Benchmark for Sm2SiO4Te (P21/c)

Volume. Calculations give 16.75 Å³/atom with r2SCAN. Experiment gives 16.62 Å³/atom (diffraction).